Formula; Symmetry; Case; Functional; Remark; Result; experiment
Sn2GePb; P3m1; -; DFT (PBEsol); -; average volume per atom 32.9 Å^3/atom; -
MgZn2-type Be2Cr; -; ε_biax = -0.8% in the (10-10) plane; MACE-MPA-0 (machine-learned potential); -; average volume per atom 8.6 Å^3/atom; -
lead zirconate titanate 50/50 (Pb2ZrTiO6); Amm2, #38; [010] axis strained uniaxially by +1%; DFT (PBE); doubtful; CBM effective mass 1.10 m_0; -
GeSi3; P-4m2; -; rSCAN; -; average volume per atom 20.7 Å^3/atom; -
Pd-Ga-Al compound Pd2GaAl3; Fmm2, #42; -; DFT (PBEsol); -; "volumetric mass density 6.294 g/cm3; average nearest-neighbor distance 2.606 Å; unit-cell edge length a 5.297 Å; b 8.527 Å; c 8.492 Å; average distance from the Ga site to its 15 nearest neighbors 3.019 Å"; -
Ge7Sn; P3m1; +3% biaxial strain in the (0001) plane; GFN1-xTB (tight binding); -; "E_strained − E_unstrained 14.52 meV per atom; average in-plane stress (tensile positive) 3.178 GPa"; -
NbMoCN; P3m1, #156; -; DFT (PBEsol); -; "DOS near EF (about ±0.2 eV) 0.294 states/eV per atom; mean Fermi velocity ⟨vF⟩ 3.436 10⁵ m/s"; -
cubic lanthanum aluminum oxide; Pm-3m, #221; [001] axis strained uniaxially by -3%; PBE+D3; -; average volume per atom 10.8 Å^3/atom; unstrained LaAlO3 (Pm-3m): volume = 11.11 Å³/atom (diffraction)
Fe5B2Si; I4/mcm, #140; -; DFT (PBE); -; "unit-cell edge length a 5.529 Å; c 10.34 Å; volumetric mass density 6.916 g/cm3; average nearest-neighbor distance 2.108 Å; minimum first-shell coordination distance d_min of Fe 2.144 Å; maximum distance from Fe to its first-shell neighbors 2.584 Å"; a = 5.551, c = 10.336 Å (tetragonal Cr5B3 type, 300 K, powder XRD)
SbTaC2; P63mc, #186; constrained to the SbVC2 lattice; DFT (PBE); -; DOS near EF (about ±0.2 eV) 0.437 states/eV per atom; -
cadmium manganese oxide CdMnO2; C2/m, #12; +1.6% strain along the [100] axis, no transverse cell relaxation; PBE+U; -; magnetic moment per atom 0.00 μB per atom; -
yttrium gallium aluminum nitride YGaAl2N4; P3m1, #156; [0001] axis strained uniaxially by -2%; GW (G0W0@PBE); -; theoretical minimum direct energy gap 3.602 eV; -
manganese metatitanate (MnTiO3); R3c, #161; at 8 GPa; DFT (r2SCAN); -; magnetic moment per atom 0.00 μB per atom; -
lithium iron cobalt oxide Li6Fe5CoO12; C2/m, #12; -; DFT (r2SCAN); -; highest spin magnetic moment among all atomic sites 4.110 Bohr magnetons; -
AgCuHgI4; P222; +2% biaxial strain in the (001) plane, other dimensions held; GFN1-xTB (tight binding); -; theoretical energy band gap 2.87 eV; -
zirconium titanium oxide ZrTi3O8; Cm, #8; ε_biax = +1% in the (010) plane; rigid-ion Morse (force field); -; "E_strained − E_unstrained 2.620 meV per atom; average in-plane stress (tensile positive) 3.351 GPa"; -